Simulation summary

Formula & Space group & Case & Theory & Result & lab value \\
\hline
ZnBe4S5 & C2 & - & strained cells' stresses (r2SCAN) & P-wave modulus M as provided to AMSET 174 GPa & - \\
Lu2Ir2Be & Immm & - & GGA-PBEsol & magnetization M 0.0 μB/atom & - \\
TiAl3-type Pd$_3$Tl & I4/mmm, no. 139 & - & linear response in r2SCAN & e-ph coupling parameter λ from the r²SCAN meta-GGA 0.13 & - \\
NaLiI$_2$ & I$\bar{4}$2d, no. 122 & - & r²SCAN & magnetization M 0.0 μB/atom & - \\
GeO2 & P-31m & - & r²SCAN & volume 9 Å³ per atom & GeO2 (P42/mnm): volume = 9.23 Å³/atom (diffraction) \\
chalcopyrite AgGaSe$_2$ & - & - & r²SCAN & ΔE$_f$ -0.5 eV/atom & formation enthalpy = -239.4 kJ/mol (298 K, EMF) \\
K2Au & Cmcm & - & r²SCAN & magnetization M 0.0 μB/atom & - \\
W$_3$SiP$_2$ & P$\bar{6}$2m, no. 189 & - & phonons alone in r2SCAN, at 300 K & mean free path of conduction electrons at room temperature with the r2SCAN meta-GGA 7.4 nm & - \\
Ba2Pb(PO4)2 & R-3m & - & r²SCAN & calculated bandgap 4.9 eV & - \\
Th$_2$Bi & I4/mcm, no. 140 & - & r²SCAN & magnetization M 0.0 μB/atom & - \\
Ag$_4$IBr$_4$Cl & Cm, no. 8 & - & r2SCAN+rVV10 & magnetization M 0.0 μB/atom & - \\
RhIrAl$_2$ & Fm$\bar{3}$m, no. 225 & - & GGA-PBEsol & resistivity ρ at 300 K 5 micro-ohm cm & - \\
SrSn$_4$ & Cmcm, no. 63 & - & r²SCAN & integrated solar absorptance A$_{sol}$ of an optically flat surface 24 %; −ε$_1$/ε$_2$ at 532 nm 1.15; reflectivity at 532 nm 74 %; luminous transmittance in daylight (10 nm film) 21 %; difference in %R between polarizations (λ = 532 nm) 18 points; ratio of the two largest principal plasma energies (smaller/larger) 0.82 & - \\
K$_2$Na(BF$_4$)$_3$ & P2$_1$3, no. 198 & - & r2SCAN, of the electrons alone, at long wavelengths & optical birefringence 0.000; index of refraction (n) 1.287 & - \\
Ra & Fm-3m & - & r²SCAN & volume 74 Å³ per atom & Ra (Im-3m): volume = 68.22 Å³/atom (diffraction) \\
Li$_5$Hg$_2$Bi$_5$ & P4/mmm, no. 123 & - & r2SCAN+rVV10 & integrated solar absorptance A$_{sol}$ of an optically flat surface 28 %; −ε$_1$/ε$_2$ at 633 nm 1.20; reflectivity at 633 nm 66 %; luminous transmittance in daylight (10 nm film) 35 %; difference in %R between polarizations (λ = 633 nm) 49 points & - \\
Tl2ZnS4 & I-4 & - & r2SCAN+rVV10 & volume 24 Å³ per atom & - \\
Ba$_2$TiWS$_6$ & P$\bar{3}$m1, no. 164 & - & r2SCAN+rVV10 & ΔE$_f$ -1.7 eV/atom & - \\
Mg$_3$Hg$_2$ & P4/mbm, no. 127 & - & GGA-PBE & volume 23 Å³ per atom & - \\
Cd(NO$_3$)Cl & P2$_1$, no. 4 & - & r2SCAN+rVV10 & magnetization M 0.0 μB/atom & - \\
CsThAu4 & P6/mmm & wavelength: 633, thickness: 10 & r2SCAN, for the best-conducting or the mean polarisation & lowest plasmon energy ħω_p (highest-conductivity or averaged polarization) 8.34 eV & - \\
Rb2LiGdCl6 & Fm-3m & - & r2SCAN+rVV10 & volume 27 Å³ per atom & - \\
LaIr$_2$Si$_2$ & I4/mmm, no. 139 & - & r²SCAN & D$_{calc}$ 10.88 g/cm^3; total DOS at the Fermi energy 0.31 per eV per atom & - \\
BaCuScTe$_3$ & Cmcm, no. 63 & - & an independent-particle absorption spectrum (r2SCAN, shifted to HSE06's gap) & independent-particle electronic dielectric constant 8.85; zero-frequency birefringence at the independent-particle level 0.208; n(0) (IPA) 2.97; spread in the absorption edge across light polarizations 0.58 eV; calculated optical absorption edge minus bandgap 0.39 eV & - \\
SiSeS & I212121 & - & HSE & calculated bandgap 3.6 eV & - \\
Ba$_8$PbP$_4$ & I$\bar{4}$, no. 82 & - & r²SCAN & volume 38 Å³ per atom & - \\
Cd$_2$SiO$_4$ & I$\bar{4}$2m, no. 121 & carriers: electrons & PBEsol, with the gap widened to HSE06's & electronic dielectric constant with a scissor shift to the HSE06 band gap 3.0; total (electronic + ionic) dielectric constant with the gap shifted to that of HSE06 7.3 & - \\
LiTlSe & P4/nmm, no. 129 & - & r²SCAN & ΔE$_f$ -0.9 eV/atom & - \\
wurtzite CuCl & P6$_3$mc, no. 186 & - & r²SCAN & ΔE$_f$ -0.6 eV/atom & CuCl (zincblende, F-43m): formation enthalpy = -134.7 kJ/mol (298 K) \\
KNaB2O4 & R3 & - & GGA-PBEsol & D$_{calc}$ 2.42 g/cm^3 & - \\
Hf(TeO$_3$)$_2$ & P3, no. 143 & - & r2SCAN with spin-orbit coupling & spin splitting at the top of the valence band with the r2SCAN meta-GGA 0.000 meV; Rashba parameter at the VBM (r2SCAN) 0.01 eV Å; CB-edge spin splitting Δ$_c$ from r2SCAN 3 meV; r2SCAN Rashba coefficient α$_R$ at the CBM 0.15 eV Å; r²SCAN single-axis weight of the spin polarisation at the bottom of the conduction band 54 % & - \\
RbZrSF$_3$ & Pmma, no. 51 & - & r2SCAN+rVV10 & D$_{calc}$ 3.99 g/cm^3; energy above the lowest-energy combination of other phases 64 meV/atom; E$_{coh}$ per atom 5.29 eV/atom & - \\